crystal	symmetry	system	measured	theory	remark	result
InCu₄Au	F4̄3m, No. 216	-	-	r²SCAN	-	density of electronic states g(E) within roughly 0.2 eV on either side of the Fermi level 0.359 states/eV per atom; isotropically averaged Drude plasma energy 7.040 eV; ρ_0λ averaged over transport directions 9.518 10⁻¹⁶ Ω m²
Al₂Pt₅Gd	I4/mmm, No. 139	-	-	optB86b-vdW+U	-	average volume per atom 16.0 Å³ per atom
Mg₂GeO₄	Imma, No. 74	-	Mg2GeO4 (Fd-3m): volume = 10.01 Å³/atom (diffraction)	r²SCAN	-	average volume per atom 10.3 Å³ per atom
Mn2Pb	P63/mmc	-	-	r²SCAN	doubtful	elastic constant C11 56.55 GPa; elastic constant C12 77.61 GPa; elastic constant C13 8.57 GPa; elastic constant C33 132.6 GPa; elastic constant C44 17.33 GPa; highest Gamma-point phonon wavenumber of the calculated cell 175.1 cm-1
Ga4As3Sb	P-4m2	on the lattice of In4As3Sb	GaAs0.75Sb0.25 (alloy, F-43m): band gap = 1.08 eV (film, 300 K, photoemission)	r2SCAN0	doubtful: the run may have ended in a false, metastable or unconverged electronic or spin state	calculated E_g 0.64 eV
SnSrS₂	Cm, No. 8	in the SrSnSe₂ lattice	-	HSE	-	calculated E_g 1.38 eV
TiZnAgCuS₄	I4̄, No. 82	-	-	r2SCAN0	-	calculated E_g 2.60 eV
ramsdellite TiO₂	Pnma, No. 62	-	volume = 11.43 Å³/atom (diffraction)	GFN1-xTB (tight binding)	-	average volume per atom 9.8 Å³ per atom
CrB4	Immm	-	-	AM05	-	density of electronic states g(E) within roughly 0.2 eV on either side of the Fermi level 0.098 states/eV per atom
SnAg	I4₁/amd, No. 141	-	-	GGA-PBEsol	-	ρ_calc 8.985 g/cm^3; mean nearest-neighbour distance 3.041 angstrom; cell parameter a 4.300 angstrom; c 9.059 angstrom; average distance from the Sn site to its 12 nearest neighbors 3.095 angstrom
Tl4GeSb2Te	I-42m	-	-	WC	doubtful: it includes the strain energy of another functional's geometry	E_f 0.14 eV per atom
AuCaBa₂	Amm2, No. 38	-	-	GGA-PBEsol	-	density of electronic states g(E) within roughly 0.2 eV on either side of the Fermi level 1.126 states/eV per atom; mean carrier speed at the Fermi energy 2.411 10⁵ m/s; Hill shear modulus 6.80 GPa; E_VRH 17.96 GPa; isotropically averaged Drude plasma energy 2.480 eV; ρ_0λ averaged over transport directions 22.73 10⁻¹⁶ Ω m²
InCd₂Co₄Mn	Pmmm, No. 47	-	-	r²SCAN	-	magnetic moment 1.23 μB per atom
GaZnBa	C2/m, No. 12	-	-	HSE	doubtful: it relaxed to a cell whose proportions differ from the given one's by over 8%	average volume per atom 27.3 Å³ per atom
Ga₆P₅As	Pmm2, No. 25	-	-	GGA-PBEsol	without LO-TO splitting	highest-frequency Γ mode without LO–TO splitting 382 cm-1
SnInNb	Cmcm, No. 63	in the ZrInSn lattice	-	SevenNet-0 (machine-learned potential)	without LO-TO splitting	highest-frequency Γ mode without LO–TO splitting 187 cm-1
NaAg3HfS4	P-43m	-	-	GGA-PBEsol	-	hole conductivity effective mass (directional harmonic mean) 0.714 m₀; Hill shear modulus 14.11 GPa; E_VRH 37.78 GPa; elastic constant C11 70.27 GPa; elastic constant C12 23.46 GPa
Pb₃Sn₂S₂Te₃	Cm, No. 8	-	-	GGA-PBEsol	-	lowest ω_opt(Γ) (< 0 if imaginary) 29.72 cm-1
W₂V₃	R3̄m, No. 166	-	-	GGA-PBEsol	without LO-TO splitting	highest-frequency Γ mode without LO–TO splitting 282 cm-1
BiAlZn₂O₆	R3, No. 146	-3% biaxial strain parallel to (112̄0), zero out-of-plane strain	-	PBE0	-	calculated E_g 3.36 eV
HRhS₂	Pmn2₁, No. 31	+1% (010) biaxial strain	-	rVV10	without LO-TO splitting	highest-frequency Γ mode without LO–TO splitting 2497 cm-1
Sn₂IrRhBa	I4̄m2, No. 119	-	-	SG4	-	E_f -0.52 eV per atom
ordered CuAlTe₁.₅S₀.₅	C2, No. 5	-	-	GGA-PBEsol	-	electron effective mass 0.16 m₀
fluorite-type PtAl2	Fm-3m	-1.2% uniaxial strain along [111]	-	rev-vdW-DF2	without LO-TO splitting	highest-frequency Γ mode without LO–TO splitting 293 cm-1
Mg3ZnO4	Pmmm	at 12 GPa	-	PET-MAD-S 1.6 (machine-learned potential)	-	lattice thermal conductivity (κ_xx + κ_yy + κ_zz)/3 at 300 K 31.58 W/mK; directionally averaged lattice thermal conductivity at 300 K without isotope scattering 33.55 W/mK
InHfTe₂	R3̄m, No. 166	in the HfInSe₂ lattice	-	r²SCAN	-	density of electronic states g(E) within roughly 0.2 eV on either side of the Fermi level 0.432 states/eV per atom; mean carrier speed at the Fermi energy 7.058 10⁵ m/s; isotropically averaged Drude plasma energy 4.721 eV; intraband plasma energy for polarisation parallel to the basal plane 5.042 eV; Drude plasma energy ħω_p along the c axis 4.001 eV; ρ_0λ averaged over transport directions 16.68 10⁻¹⁶ Ω m²
ordered CuIn₀.₅Al₀.₅S₂	I4̄2m, No. 121	-	-	HSE	-	E_f -0.81 eV per atom
GeSi₂	P3m1, No. 156	+2.4% uniaxial strain parallel to [0001]	-	GLLB-SC	-	calculated lowest direct bandgap 1.768 eV
SnNi₂Rh	P4/mmm, No. 123	-	-	HSE	without LO-TO splitting	highest-frequency Γ mode without LO–TO splitting 254 cm-1
BeCdSn2As4	I-42m	-	-	HSE	-	average volume per atom 24.9 Å³ per atom
Zn₃Se₂Te	Imm2, No. 44	+3% (001) biaxial strain	-	HSE	-	calculated lowest direct bandgap 2.026 eV
Sc₂PBi	P6₃/mmc, No. 194	+1% (112̄0) biaxial strain	-	r²SCAN	-	(112̄0) out-of-plane strain -1.077 %